Simulation summary

PBEsol gives cubic ordered Zr0.25Ti0.75C [Pm-3m] a mean atomic volume of 10.7 Å3/atom. PBEsol gives tetragonal In2GaN3 [I-4m2] a compression modulus of 149 GPa. PBEsol predicts that trigonal ScYGaN3 [P3m1] has a ρ of 5.870 g/cm³, a mean NN distance of 2.237 Å, an a-axis length of 3.231 Å, a c of 7.686 Å and an Y-site bond length averaged over the 6 nearest neighbours of 2.345 Å. PBEsol gives B1 magnesium sulfide (-3% axial strain in the [110] direction) a Voigt–Reuss–Hill shear modulus of 57.41 GPa, a Young's modulus E in the Hill approximation of 140.2 GPa, an E_strained − E_unstrained of 6.987 meV atom⁻¹, a σ (uniaxial, tension positive) of -4.332 GPa and a Poisson's ratio νH in the Hill approximation of 0.221. PET-OMat-S (machine-learned potential) predicts that cubic Mg3PbSe4 [Pm-3m] has an isotropic aggregate VS of 2.573 km/s and a θD^el of 295.9 K. PBEsol predicts that tetragonal K2HgO2 [I4/mmm] has a single-crystal elastic constant C33 of 103.0 GPa, a single-crystal elastic constant C44 of 10.84 GPa, a Poisson's ratio νH in the Hill approximation of 0.292, an aggregate compressional wave velocity VP of 3.307 km/s, an isotropic aggregate VS of 1.791 km/s and a θD^el of 216.2 K. PBEsol gives tetragonal WSiAs [P4/nmm] a ρ of 10.43 g/cm³, a mean NN distance of 2.556 Å, an a-axis length of 3.455 Å, a c of 7.650 Å and a W-site bond length averaged over the 9 nearest neighbours of 2.634 Å. r2SCAN gives delafossite LaCuO2 [R-3m] (at 8 GPa) an a-axis length of 3.750 Å, a c of 16.70 Å, a ρ of 5.743 g/cm³, a mean NN distance of 1.929 Å, a shortest O nearest-neighbour distance of 1.777 Å and a maximum distance from O to its first-shell neighbors of 1.777 Å. When LaCuO2 (R-3m) at ambient pressure is measured, a = 3.83, c = 17.1 Å (diffraction). r2SCAN predicts that trigonal CaMg2As2 [P-3m1] has a hole effective mass mh* harmonically averaged over directions of 0.285 mₑ. vdW-DF predicts that 2H-zinc sulfide (-3% axial strain in the [0001] direction) has an effective mass of electrons of 0.17 mₑ. Experimentally, unstrained ZnS (P63mc) has an electron mass of 0.28 m_e (experimental value quoted from Madelung's 1992 compilation). PBEsol predicts that zinc-blende gallium antimonide [F-43m] (under 8 GPa) has a Voigt–Reuss–Hill shear modulus of 33.55 GPa, a Young's modulus E in the Hill approximation of 89.23 GPa, a single-crystal elastic constant C11 of 116.9 GPa, a single-crystal elastic constant C12 of 72.58 GPa and a single-crystal elastic constant C44 of 44.31 GPa. Experimentally, GaSb (F-43m) at ambient pressure has a Young's modulus of 85 GPa (polycrystal, 298 K), a C12 of 40.4 GPa (single crystal, 298 K, adiabatic) and a C44 of 43.22 GPa (single crystal, 300 K). Experimentally, GaSb (zinc blende, F-43m) at ambient pressure has a C11 of 90.89 GPa. Experimentally, GaSb (zincblende, F-43m) at ambient pressure has a shear modulus of 35.4 GPa (isotropic polycrystal average). PET-MAD-S 1.6 (machine-learned potential) predicts that SrAl2Ga2 [P-3m1] has a mean atomic volume of 24.0 Å3/atom. PBE gives perovskite KZnF3 [Pm-3m] an effective mass of electrons of 0.44 mₑ. PBEsol predicts that monoclinic AgAl5 [P2/m] has a mean atomic volume of 16.3 Å3/atom. PBEsol on HSE06 bands + spin-orbit coupling predicts that rhombohedral ordered Sc0.5In0.5N [R3m] ((0001) biaxial strain, ε = -0.8%) has a directionally averaged electron mobility at 300 K of 704.1 cm²/Vs, an electron mobility at 300 K averaged over directions in the strained plane of 750.1 cm²/Vs, a μn (300 K, normal to strain plane) of 612.1 cm²/Vs, an orientation-averaged mobility of holes at 300 K of 25.03 cm²/Vs, an in-plane averaged hole mobility μh (strained plane, T = 300 K) of 35.25 cm²/Vs and a hole mobility perpendicular to the strained plane at 300 K of 4.599 cm²/Vs. r2SCAN gives trigonal SrSn2Si2 [P-3m1] a ρ(300 K) of 27.6 μΩ cm. PBE gives akimotoite (magnesium metasilicate) [R-3] (under 6 GPa) a mean atomic volume of 8.8 Å3/atom. Measurements on MgSiO3 (R-3) at ambient pressure find a volume of 8.75 Å³/atom (diffraction). HSE06@PBE gives rock-salt lithium chloride a calculated bandgap energy of 7.87 eV. Measurements on it find a band gap of 9.5 eV (NaCl structure, approximate value). r2SCAN gives tetragonal Ta3Ru2Al [P4/mmm] a mean atomic volume of 16.2 Å3/atom. PBEsol gives trigonal HfMoCP [P3m1] (remark: without LO-TO splitting) an ω_max(Γ) of 599 cm^-1. LDA predicts that CaCuS2 [P4/mmm] has a mean Fermi speed of 5.992 10⁵ m/s. PBEsol on HSE06 bands + spin-orbit coupling predicts that trigonal ordered In0.5Ga0.5N [P3m1] ((0001) biaxial strain, ε = -1.2%) has a directionally averaged electron mobility at 300 K of 1629 cm²/Vs, an electron mobility at 300 K averaged over directions in the strained plane of 1491 cm²/Vs, a μn (300 K, normal to strain plane) of 1906 cm²/Vs, an orientation-averaged mobility of holes at 300 K of 48.33 cm²/Vs, an in-plane averaged hole mobility μh (strained plane, T = 300 K) of 56.10 cm²/Vs and a hole mobility perpendicular to the strained plane at 300 K of 32.77 cm²/Vs. LDA gives TiGa3 [P4/mmm] (on the lattice of TiAl3) a DOS near EF (about ±0.2 eV) of 0.643 states/eV per atom and a mean Fermi speed of 4.623 10⁵ m/s. GW (G0W0 from PBE) predicts that tetragonal AlB2N2P [I-4m2] has a calculated minimum direct band gap of 2.216 eV.